Calculated properties

InN (F4̄3m, #216), -2.4% biaxial strain in the (001) plane | DFT (LDA) | volume 14.7 Å³/atom [measured: unstrained InN (P63mc): volume 15.39 Å³/atom (diffraction)]
SiO₂ (I4̄2d, #122) | SCAN+rVV10 | volume 14.6 Å³/atom [measured: SiO2 (P3221): volume 12.54 Å³/atom (diffraction)]
Mo5Pt3 (Cmmm) | PET-MAD-S 1.6 (machine-learned potential) | volume 15.2 Å³/atom
MgAuF₄ (P2₁/c, #14) | DFT (r2SCAN) | volume 12.4 Å³/atom
CuZn₂Al (Pmm2, #25) | OFR2 | volume 13.4 Å³/atom
La4PtIn3 (Pmm2) | DFT-PBEsol | volume 29.5 Å³/atom
PbGe₇ (I4̄2m, #121) | GFN1-xTB (tight binding) | volume 26.1 Å³/atom
In₃Si₂Bi₂ (C2/m, #12) | DFT-PBEsol | volume 26.2 Å³/atom
zinc blende BeTe | PET-OMat-S (machine-learned potential) | volume 22.7 Å³/atom
MgZr (P3̄m1, #164) | DFT (r2SCAN) | volume 23.3 Å³/atom
D019 WCo₃ (P6₃/mmc, #194), -3% biaxial strain in the (0001) plane | DFT-PBEsol | volume 10.7 Å³/atom [measured: unstrained WCo3 (P63/mmc): volume 11.69 Å³/atom (diffraction)]
Rb3TeF (Pm-3m) | DFT-PBEsol | volume 32.8 Å³/atom
KNaTiF₆ (P312, #149), +1% biaxial strain in the (10-10) plane | DFT-PBEsol | volume 16.8 Å³/atom
CsCuSe (Cmcm), +1.2% uniaxial strain along [100] | MACE-MPA-0+D3(BJ) (machine-learned potential) | volume 35.5 Å³/atom
La₃ZnIn₂ (P4/mmm, #123) | r2SCAN+SOC | volume 29.4 Å³/atom
ordered Cd₀.₂₅Zn₀.₇₅Se₀.₂₅Te₀.₇₅ (Amm2, #38) | DFT (r2SCAN) | volume 28.6 Å³/atom